cassiterite (SnO₂)
functional: GGA-PBEsol
calculated band gap: 0.9 eV
experimental value: band gap 3.6 eV (300 K, optical)

ScInAl₆N₈ [P3m1, trigonal], neutral vacancy on the N sublattice (V_{N}) (site 1 of 8), 64-atom host supercell
functional: r²SCAN0
remark: doubtful
total spin magnetic moment of the cell: 1 μB

Sc₇WSi₁₆ [C2, monoclinic], pair arrangement: intermediate
functional: r²SCAN
density of states within about 0.4 eV of the Fermi energy: 0.304 states/eV per atom
pair association energy (negative favors association): 0.180 eV

Cd₃ZnS₃Te [P1, triclinic]
functional: HSE
calculated maximum bandgap in the neighbourhood of the Fermi energy: 1.449 eV
calculated ε(lowest unoccupied) − ε(highest occupied): 1.449 eV

CrIr₃ [Pm3̄m, cubic], Pt-for-Ir substitution (Pt_{Ir}), 1/24 substitution
functional: GGA-PBEsol
density of states within about 0.4 eV of the Fermi energy: 0.755 states/eV per atom
spin polarization near the Fermi level: 37.59 %
total spin magnetic moment of the cell: 10.14 μB
highest spin moment of any atom: 1.743 μB

Sr₃Ga₂GeSi [C2, monoclinic], Zn-for-Ge substitution (Zn_{Ge}), 1/5 substitution
functional: HSE
density of states within about 0.4 eV of the Fermi energy: 0.258 states/eV per atom

Ca₂Au₃Bi [P6/mmm, hexagonal], Zr-for-Ca substitution (Zr_{Ca}) (next to 12 Au and 2 Ca), 1/12 substitution
functional: PET-OMat-S (machine-learned potential)
ΔE_sub: 0.6 eV

TaZn8 [I4/mmm]
functional: HSE
remark: doubtful: it includes the strain energy of another functional's geometry
heat of formation: 0.1 eV atom⁻¹